First-principles data

We ran HSE06 on GaSnO(BO₃) (No. 1) and found that its calculated minimum direct band gap is 3.92 eV.

When Ba₂UO₂I₂F₄ (No. 139) is calculated with HSE06, the calculated minimum direct band gap is 3.10 eV.

When Cs₂GeCl₆ (No. 225) is calculated with HSE06, the calculated minimum direct band gap is 3.46 eV.

We ran HSE06 on K₂NbO₃Cl (No. 39) and found that its calculated minimum direct band gap is 3.98 eV.

When SrHgTi₂O₆ (No. 146) is calculated with HSE06, the calculated minimum direct band gap is 3.03 eV.

We ran HSE06 on chalcopyrite InGaP2 (I-42d) and found that its calculated minimum direct band gap is 2.04 eV. In experiments on InGaP2 (alloy, F-43m), the band gap is 1.9 eV (295 K).

We ran HSE06 on Rb₃Nb₂V₃O₁₄ (No. 157) and found that its calculated minimum direct band gap is 3.89 eV.

When Tl2SnO3 (Pnma) is calculated with HSE06, the calculated minimum direct band gap is 2.27 eV and the calculated band gap with SOC is 2.14 eV.

We ran HSE06 on Cs₂NaInCl₆ (No. 225) and found that its calculated minimum direct band gap is 4.57 eV. In the lab, it shows an optical gap of 4.9 eV (powder, UV-vis absorption).

We ran r2SCAN+U on InCrO₃ (No. 161) and found that its calculated minimum direct band gap is 2.60 eV.

When LiBeP (No. 129) is calculated with r2SCAN+rVV10, the calculated minimum direct band gap is 1.83 eV.

When CsTaMoO₆ (No. 74) (non-spin-polarized) is calculated with r2SCAN, the calculated minimum direct band gap is 2.61 eV.

We ran HSE06 on Cs₂Pd₃S₄ (No. 69) and found that its calculated minimum direct band gap is 2.49 eV.

We ran HSE06 on ScOI (No. 166) and found that its calculated minimum direct band gap is 2.83 eV.

We ran HSE06 on AgInTe2 (Pmc21) and found that its calculated minimum direct band gap is 0.77 eV, its mass density is 5.78 g/cm³ and its decomposition energy (negative if stable) is 8 meV/atom. In the lab, AgInTe2 (I-42d) shows a smallest direct gap of 1.12 eV (300 K, absorption). In the lab, AgInTe2 (chalcopyrite, I-42d) shows a density of 6.12 g/cm³ (X-ray).

When KCN₂H (No. 8) is calculated with HSE06, the calculated minimum direct band gap is 5.16 eV.

We ran HSE06 on K₄BaV₂S₈ (No. 72) and found that its calculated minimum direct band gap is 2.53 eV.

When Ge₂SbTe₂I₃ (No. 160) is calculated with HSE06, the calculated minimum direct band gap is 1.51 eV.

When Hg₅Cl₄ (No. 12) is calculated with HSE06, the calculated minimum direct band gap is 2.79 eV.

When Mg2TiS4 (Cmmm) is calculated with HSE06, the calculated minimum direct band gap is 1.46 eV and the mass density is 2.76 g/cm³.

We ran HSE06 on Sc₂S₃ (No. 70) and found that its calculated minimum direct band gap is 2.04 eV, its mass density is 2.90 g/cm³ and its decomposition energy (negative if stable) is -142 meV/atom. In the lab, it shows a band gap of 2.8 eV and a density of 2.96 g/cm³ (orthorhombic, powder, x-ray diffraction).

When Ba₃SiO (No. 194) is calculated with HSE06, the calculated minimum direct band gap is 0.51 eV and the mass density is 5.00 g/cm³.

We ran HSE06 on HgZn3Se4 (I-42m) and found that its calculated minimum direct band gap is 1.62 eV.

When TlLaSiS₄ (No. 4) is calculated with HSE06, the calculated minimum direct band gap is 3.59 eV and the calculated band gap with SOC is 3.48 eV.

When SrSn(CO₃)₂ (No. 160) is calculated with HSE06, the calculated minimum direct band gap is 4.50 eV and the calculated band gap with SOC is 3.71 eV.

When Rb3VO2S2 (Fmm2) is calculated with HSE06, the calculated minimum direct band gap is 3.32 eV.

We ran HSE06 on Rb₂CrO₄ (No. 62) and found that its calculated minimum direct band gap is 4.60 eV.

We ran HSE06 on Y₂Ti₃O₉ (No. 165) and found that its calculated minimum direct band gap is 4.12 eV.

When CaAl₂Sb₂ (No. 166) is calculated with HSE06, the calculated minimum direct band gap is 1.27 eV.

We ran HSE06 on BaSrYH₇ (No. 8) and found that its calculated minimum direct band gap is 2.55 eV.

When Sb₃AsO₆ (No. 2) is calculated with HSE06, the calculated minimum direct band gap is 4.07 eV.

We ran HSE06 on InF (No. 63) and found that its calculated minimum direct band gap is 1.20 eV.